How well do first-principles methods describe C8H5Cl2NO2S4 (P-1)?

Volume: measured: 14.67 Å³/atom (293 K, diffraction) | calculated: r²SCAN+rVV10 13.87 Å³/atom